DFT results

DFT (PBEsol) run on MgPt₆Sn (space group P4/mmm, tetragonal), neutral Pt vacancy (next to 4 Mg and 8 Pt), 32-site supercell finished: DOS within ~0.4 eV of EF = 0.633 states/eV per atom
r2SCAN+SOC run on Sc₂PSb (space group C2/m, monoclinic) finished: volume = 21.9 Å^3/atom
r2SCAN meta-GGA run on La₂ScZn (space group P4mm, tetragonal) finished: enthalpy of formation = -0.15 eV per atom
HSE06 hybrid DFT run on YTaGe (space group P4/nmm, tetragonal), In substitutional on Ge, 1 out of 8 finished: substitutional energy = 1.63 eV
r2SCAN+rVV10 run on VNi2Zn (space group P4/mmm), (110) surface, 3.6 Å film finished: surface energy γ = 2.61 J m⁻²
HISS run on scheelite-type CaMoO4 (space group I41/a), Na substituting for Mo, 1 in 4 finished: calculated maximum gap around the Fermi energy = 2.799 eV, calculated energy gap between occupied and unoccupied states = 0.218 eV, net spin magnetic moment per cell = 5 Bohr magnetons, maximum atom-resolved spin moment = 1.231 Bohr magnetons; vs observed: undoped CaMoO4 (tetragonal scheelite, I41/a): band gap 4.5 eV (single crystal, optical absorption)
DFT-LDA run on Nb3In (space group P4/mmm), (110) surface, 9.6 Å film (remark: doubtful) finished: DOS within ~0.2 eV of EF = 0.988 states/eV per atom
HSE06 hybrid DFT run on Ba2Pt6GeAs (space group R-3m), (11-20) surface, 6.7 Å film finished: E_vac − EF = 4.34 eV